r²SCAN+U gives triclinic lithium silver neptunium chloride Li2AgNpCl8 (space group #2) a mean Bader basin volume (Li) of 3.8 Å³, a mean Bader basin volume (Ag) of 18.3 Å³, a mean Bader basin volume (Np) of 18.4 Å³ and a mean Bader basin volume (Cl) of 33.9 Å³.
r2SCAN predicts that monoclinic ordered CaSn0.5Ge0.5 (space group #11) has a states at the Fermi level per eV per atom of its element (Ca 3d) of 0.38, a states at the Fermi level per eV per atom of its element (Sn 5s) of 0.028, a states at the Fermi level per eV per atom of its element (Sn 5p) of 0.28, a states at the Fermi level per eV per atom of its element (Ge 4s) of 0.030 and a states at the Fermi level per eV per atom of its element (Ge 4p) of 0.27.
r²SCAN+rVV10 gives hexagonal Mo2Se2Te4W (space group #187) a mean Bader charge (W) of 1.21 e, a mean Bader charge (Mo) of 0.65 e, a mean Bader charge (Te) of -0.32 e and a mean Bader charge (Se) of -0.62 e.
r²SCAN+rVV10 gives monoclinic C14H20ClN (space group #4) a field gradient Vzz (N) of -2.57 ×10²¹ V/m², a field gradient's asymmetry (N) of 0.02, a quadrupole coupling size (N) of 1.27 MHz, a highest NQR line (N) of 0.957 MHz, a field gradient Vzz (Cl) of 2.97 ×10²¹ V/m² and a field gradient's asymmetry (Cl) of 0.27.
r2SCAN gives NaBa3Ru2O9 (space group P63/mmc) a volume of 14.4 Å³ per atom. In experiments on NaBa3Ru2O9 (P63/mmc), the volume is 14.40 Å³/atom (293 K, diffraction).
r2SCAN gives hexagonal Zn-Ga-Al compound Zn3GaAl (space group #186) a colour CIELAB (L*) of 96, a colour CIELAB (a*) of 1, a colour CIELAB (b*) of 0.00 and a colour CIELAB (C*) of 1.
r2SCAN predicts that tetragonal hafnium nickel germanide Hf4NiGe (space group #97) has a theoretical band gap of 0.00 eV.
r²SCAN+U predicts that BaCu(SeO3)2 (space group Pmn21) has a site moments (Cu) of 0.71 μB.
r²SCAN+rVV10 predicts that Na4Y3NpTe8 (space group R-3m) has a volume of 31.5 Å³ per atom.
r2SCAN predicts that monoclinic La-Ag-Ga compound La2Ag2Ga (space group #12) has a field gradient Vzz (Ga) of 3.63 ×10²¹ V/m², a field gradient's asymmetry (Ga) of 0.65, a quadrupole coupling size (Ga) of 15.0 MHz and a highest NQR line (Ga) of 8.00 MHz.
r2SCAN predicts that cubic Y-Mg-Rh compound Y6Mg23Rh (space group #225) has an interband ε2 (0.5 eV) of 114, an interband ε2 (0.75 eV) of 77, an interband ε2 (1 eV) of 53, an interband ε2 (1.25 eV) of 46, an interband ε2 (1.5 eV) of 25 and an interband ε2 (2 eV) of 19.
GW (G₀W₀@r²SCAN) gives rhombohedral titanium tantalum oxide TiTa3O6 (space group #148) a theoretical band gap of 1.17 eV.
r2SCAN gives Ca3GeSi2O9 (space group P-1) a field gradient Vzz (Ge) of -11.7 ×10²¹ V/m², a field gradient's asymmetry (Ge) of 0.46, a quadrupole coupling size (Ge) of 55.4 MHz and a highest NQR line (Ge) of 9.07 MHz.
r2SCAN gives Cu2V2O7 (space group C2/c) a distance to the next valence band of its spin of 0.14 eV.
r²SCAN+U gives monoclinic Cl3HPu2 (space group #12) an electrons per atom (filled shells, Cl 3p) of 5.3 and a band centre from the Fermi level (filled shells, Cl 3p) of -5.73 eV.
r2SCAN gives tetragonal Ir-In-Ga compound Ir2InGa2 (space group #139) an electrons per atom (filled shells, Ga 4s) of 1.0, a band centre from the Fermi level (filled shells, Ga 4s) of -7.25 eV, an electrons per atom (filled shells, Ga 4p) of 2.1 and a band centre from the Fermi level (filled shells, Ga 4p) of -4.31 eV.